Q: What does AM05 give for hexagonal MgAu₂Ga (P6₃/mmc)?
A: The density of states N(E) averaged over approximately E_F ± 0.2 eV is 0.219 states/eV per atom.

Q: What does PBEsol give for cubic AgAl₇ (Fm-3m)?
A: The density of states N(E) averaged over approximately E_F ± 0.2 eV is 0.305 states/eV per atom.

Q: What does SCAN give for IrGe (Pnma) (+3.6% shear strain between [100] and [001])?
A: The density of states N(E) averaged over approximately E_F ± 0.2 eV is 0.510 states/eV per atom.

Task: estimate the PBEsol result for Mg2Fe3In (R-3m).
Answer: density of states N(E) averaged over approximately E_F ± 0.2 eV 0.883 states/eV per atom, spin polarisation in the vicinity of the Fermi level -46.11 %, maximum site-projected spin moment 2.265 μ_B, MCA energy (positive for easy-axis anisotropy) -0.201 meV per atom, magnetocrystalline anisotropy constant K (K > 0 for an easy axis) -2.074 MJ/m³ and orbital moment of the most magnetic element 0.050 μ_B

Q: What does r2SCAN give for monoclinic InBiS₂ (C2/m) (under 6 GPa)?
A: The density of states N(E) averaged over approximately E_F ± 0.2 eV is 0.117 states/eV per atom.

Task: estimate the r2SCAN+rVV10 result for LiS8 (Cm) (at 4.5 GPa).
Answer: density of states N(E) averaged over approximately E_F ± 0.2 eV 0.189 states/eV per atom

Q: What does OFR2 give for trigonal MgLuNi₂P₂ (P-3m1)?
A: The density of states N(E) averaged over approximately E_F ± 0.2 eV is 0.410 states/eV per atom.

Task: estimate the mBEEF result for trigonal TiCo₂As₂ (P-3m1) ([1-100] axis strained uniaxially by +0.5%).
Answer: density of states N(E) averaged over approximately E_F ± 0.2 eV 0.684 states/eV per atom

Q: What does BEEF-vdW give for Ta3CrW2C3 (P3m1)?
A: The density of states N(E) averaged over approximately E_F ± 0.2 eV is 0.412 states/eV per atom.

Task: estimate the revTPSS result for orthorhombic Zr₄InBi (Cmmm).
Answer: density of states N(E) averaged over approximately E_F ± 0.2 eV 0.767 states/eV per atom

Q: What does optB86b-vdW give for NiAs-type TiTe (under 3 GPa)?
A: The density of states N(E) averaged over approximately E_F ± 0.2 eV is 0.641 states/eV per atom and the avg. Fermi velocity v_F is 2.095 10⁵ m/s.

Q: What does HSE06 give for tetragonal Sc₆In₂ON (P4/mmm)?
A: The density of states N(E) averaged over approximately E_F ± 0.2 eV is 0.435 states/eV per atom.

Task: estimate the LDA result for tetragonal HfRu₆Sn (P4/mmm).
Answer: density of states N(E) averaged over approximately E_F ± 0.2 eV 1.355 states/eV per atom

Q: What does r2SCAN+rVV10 give for tetragonal Ti₅WRu₄ (P4/mmm)?
A: The density of states N(E) averaged over approximately E_F ± 0.2 eV is 0.405 states/eV per atom.

Task: estimate the WC result for TiFe2Zn (P4/mmm) (on the lattice of TiFe2Cd) (remark: doubtful).
Answer: density of states N(E) averaged over approximately E_F ± 0.2 eV 1.110 states/eV per atom, avg. Fermi velocity v_F 2.036 10⁵ m/s, spin polarisation in the vicinity of the Fermi level -51.12 % and maximum site-projected spin moment 2.299 μ_B

Q: What does PBEsol give for tetragonal La₅As₄Bi (I4/mmm) ([110] axis strained uniaxially by -1%)?
A: The density of states N(E) averaged over approximately E_F ± 0.2 eV is 0.108 states/eV per atom, the strain energy per atom is 1.560 meV per atom and the longitudinal stress in uniaxial tension (+) or compression (−) is -1.657 GPa.

Q: What does r2SCAN give for Ca2Ni3As (R-3m)?
A: The density of states N(E) averaged over approximately E_F ± 0.2 eV is 0.540 states/eV per atom.

Task: estimate the PBEsol result for ZrAl3-type Pd3In (I4/mmm) (-0.5% biaxial strain in the (110) plane).
Answer: density of states N(E) averaged over approximately E_F ± 0.2 eV 0.506 states/eV per atom, strain energy per atom 0.573 meV per atom and half-trace of the in-plane stress tensor (compression negative) -1.153 GPa

Q: What does PBEsol give for TaMoRuCo4Rh (Amm2)?
A: The density of states N(E) averaged over approximately E_F ± 0.2 eV is 0.804 states/eV per atom.

Task: estimate the PBEsol result for tetragonal Ba₂Ni₂Pd₂Sb₃ (I-4m2) (cell parameters taken from Ba₂Pt₂Pd₂Sb₃).
Answer: density of states N(E) averaged over approximately E_F ± 0.2 eV 0.643 states/eV per atom, VRH shear modulus G 27.47 GPa, isotropic Young's modulus in the Voigt–Reuss–Hill (VRH) scheme 71.24 GPa, second-order elastic constant C11 94.67 GPa, second-order elastic constant C12 34.29 GPa and second-order elastic constant C13 43.42 GPa

Task: estimate the LDA result for tetragonal TaW₇ (P4/mmm) ((100) biaxial strain, ε = +1%).
Answer: density of states N(E) averaged over approximately E_F ± 0.2 eV 0.380 states/eV per atom

Task: estimate the r2SCAN result for monoclinic K₄Au₄SnPb (C2).
Answer: density of states N(E) averaged over approximately E_F ± 0.2 eV 0.258 states/eV per atom

Q: What does LDA give for tetragonal VTaGe (I4/mmm)?
A: The density of states N(E) averaged over approximately E_F ± 0.2 eV is 0.892 states/eV per atom.

Q: What does rVV10 give for ZrVS2Se2 (P-6m2)?
A: The density of states N(E) averaged over approximately E_F ± 0.2 eV is 0.323 states/eV per atom, the spin polarisation in the vicinity of the Fermi level is 8.79 %, the VRH shear modulus G is 14.94 GPa, the isotropic Young's modulus in the Voigt–Reuss–Hill (VRH) scheme is 40.08 GPa, the second-order elastic constant C11 is 111.6 GPa and the second-order elastic constant C12 is 41.72 GPa.

Q: What does optB88-vdW give for TaIrCo4 (F-43m)?
A: The density of states N(E) averaged over approximately E_F ± 0.2 eV is 1.683 states/eV per atom, the spin polarisation in the vicinity of the Fermi level is -59.35 % and the maximum site-projected spin moment is 1.288 μ_B.

Q: What does AM05 give for monoclinic IrPt₅ (C2/m) (under 16 GPa)?
A: The density of states N(E) averaged over approximately E_F ± 0.2 eV is 1.487 states/eV per atom.

Q: What does PBEsol give for tetragonal Ta₈Co (I4/mmm) ((001) biaxial strain, ε = -1%)?
A: The density of states N(E) averaged over approximately E_F ± 0.2 eV is 0.828 states/eV per atom, the strain energy per atom is 3.109 meV per atom and the half-trace of the in-plane stress tensor (compression negative) is -3.011 GPa.

Task: estimate the LDA result for ZrSiC2 (Pmm2).
Answer: density of states N(E) averaged over approximately E_F ± 0.2 eV 0.402 states/eV per atom

Q: What does LDA give for tetragonal MoNi₄ (I4/m) ([110] axis strained uniaxially by -0.75%)?
A: The density of states N(E) averaged over approximately E_F ± 0.2 eV is 1.025 states/eV per atom.

Task: estimate the HSE06 result for orthorhombic Hf₂PdN (Cmcm) (under uniaxial strain of +3% in the [100] direction, other dimensions fixed).
Answer: density of states N(E) averaged over approximately E_F ± 0.2 eV 0.498 states/eV per atom, strain energy per atom 12.48 meV per atom and longitudinal stress in uniaxial tension (+) or compression (−) 9.044 GPa

Task: estimate the LDA result for Ag7Al3 (C2/m) (remark: doubtful).
Answer: density of states N(E) averaged over approximately E_F ± 0.2 eV 0.240 states/eV per atom

Task: estimate the PBEsol result for cubic LaFeO₃ (Pm-3m).
Answer: density of states N(E) averaged over approximately E_F ± 0.2 eV 0.481 states/eV per atom, spin polarisation in the vicinity of the Fermi level -62.70 % and maximum site-projected spin moment 2.247 μ_B
When LaFeO3 (Pnma) is measured, the ordered moment is 4.65 μB (for Fe, 43 K, neutron powder diffraction).